W4SO7 (R3, No. 146) / r2SCAN / heat of formation -1.50 eV/atom
MgAlNO (Pmc21, No. 26) / HSE06 / heat of formation -2.08 eV/atom
ScBiSb2S3Te3 (Pm, No. 6) / MN12-SX / R(589 nm) 49.92 % / refractive index at 589 nm 5.374 / optical extinction coefficient at a wavelength of 589 nm 1.514 / refractive index at 193 nm 1.030 / optical extinction coefficient at a wavelength of 193 nm 1.834
W2Mo (Cmcm, No. 63), +2.4% equibiaxial strain in (001) / EAM (force field) / strain energy 27.41 meV atom⁻¹ / average in-plane stress (tensile positive) 11.02 GPa
AlSe (Pnnm, No. 58) / PBEsol / median photon energy hν for optical transitions 4.684 eV
BeCu2SiTeSe3 (P1) / PET-MAD-S 1.6 (machine-learned potential) / incompressibility 65 GPa
SnSi4C7 (Amm2), on the lattice of GeSi4C7 / mBEEF / electronic density of states near the Fermi level (within about 0.4 eV) 0.175 states/eV per atom
epsilon-FeSi (P213), -4.5% biaxial strain in the (110) plane / HSEsol / calculated direct gap E_g,dir 1.339 eV; vs experiment: unstrained FeSi (cubic FeSi (B20), P213): smallest direct gap 0.07 eV (single crystal, 7 K, spectroscopic ellipsometry)
Ni5CuSb2 (R-3m) / HSE06 (remark: doubtful: it includes the strain energy of another functional's geometry) / heat of formation -0.18 eV/atom
ScPd5As (P4/mmm, No. 123) / PBEsol / C33 251.9 GPa / C44 73.91 GPa / ν_VRH 0.326 / longitudinal wave velocity of the polycrystalline aggregate 5.124 km s⁻¹ / transverse acoustic velocity v_T in polycrystalline form 2.604 km s⁻¹ / Debye temperature Θ_D from the average sound velocity 347.3 K
TiSe2 (P63mc, No. 186) / r2SCAN+D3(BJ) / lattice constant a 3.536 Å / c-axis length 12.29 Å / density 5.134 g/cm^3 / mean distance to the closest neighbouring atom 2.546 Å / shortest Ti nearest-neighbour distance 2.544 Å / d_max from Ti to its first coordination shell 2.550 Å; vs experiment: TiSe2 (hexagonal, P-3m1): density 5.26 g/cm³
HfZr6In (Amm2, No. 38), +1.6% uniaxial deformation along [001] / PBEsol / V/N 22.0 Å^3/atom
NaLi2MoO4 (P-421m) / PBEsol+DMFT / largest paramagnetic-state d-shell local moment at long times 0.613 μB / largest unscreened (instantaneous) d-shell local moment 1.683 μB / mass enhancement m*/m 1.649
VIr3Ga2 (P4/mmm, No. 123), under 5 GPa / PBEsol / calculated band-gap energy 0.00 eV
CaTiN2 (I41/amd, No. 141) / r2SCAN / heat of formation -1.46 eV/atom
LaFCl2 (R3m) / DD-RSH-CAM / calculated direct gap E_g,dir 7.796 eV
KHfS2 (R-3m, No. 166) / r2SCAN / C13 37.66 GPa / C33 111.6 GPa / C44 43.36 GPa / ν_VRH 0.236 / longitudinal wave velocity of the polycrystalline aggregate 4.737 km s⁻¹ / transverse acoustic velocity v_T in polycrystalline form 2.783 km s⁻¹
Mn2Rh3Ge (P-3m1) / SevenNet-0 (machine-learned potential) / incompressibility 173 GPa
C8H12S4 (P-1, No. 2), under 1.5 GPa / r2SCAN+D3(BJ) / V/N 9.9 Å^3/atom
Ga3B2Sb5 (I-4m2, No. 119), lattice fixed to that of Al3B2Sb5 / r2SCAN / calculated band-gap energy 0.17 eV
CsBe4As3 (P4/mmm, No. 123) / mBEEF / heat of formation -0.33 eV/atom
CrS2 (Fd-3m, No. 227) / rev-vdW-DF2 / V/N 17.2 Å^3/atom
Li2BaSiO4 (I-42m), +1% biaxial strain in the (100) plane / G0W0+BSE / R(589 nm) 8.029 % / refractive index at 589 nm 1.791
Sr2NiO3I (P4/nmm) / r2SCAN / net magnetic moment μ 0.15 μ_B/atom
SnPt3S8 (C2/m, No. 12) / r2SCAN+rVV10 / Sn-site bond length averaged over the 6 nearest neighbours 2.548 Å
Rb2MoOCl5 (I4mm), +2% biaxial strain in the (110) plane / PBEsol+U+SOC / largest atomic spin magnetic moment 1.002 μB / magnitude of the largest atomic orbital magnetic moment 0.043 μB
MnBSi (P21/m, No. 11) / r2SCAN / heat of formation -0.23 eV/atom
ScZrP2 (R-3m, No. 166), +1.2% uniaxial deformation along [0001] / PET-MAD-S 1.6 (machine-learned potential) / strain energy 0.874 meV atom⁻¹ / uniaxial stress σ (positive in tension) 1.299 GPa
Cd3ZnSSe3 (P3m1), +0.75% uniaxial strain along [1-100] / MACE-MPA-0 (machine-learned potential) / strain energy 0.173 meV atom⁻¹ / uniaxial stress σ (positive in tension) 0.272 GPa
ScSi2 (Cmcm), +4.5% shear strain between [010] and [100] / vdW-DF3-opt2 / electronic density of states near the Fermi level (within about 0.2 eV) 0.392 states/eV per atom
C4H6O2 (P21/c) / HSE06+D3 / lattice constant a 3.890 Å / unit-cell parameter b 13.72 Å / c-axis length 8.438 Å / density 1.305 g/cm^3 / mean distance to the closest neighbouring atom 1.118 Å / lattice angle β of the conventional cell 103.3 deg
Mn2PdNiSb2 (R3m, No. 160) / LDA (remark: doubtful: it includes the strain energy of another functional's geometry) / heat of formation -0.05 eV/atom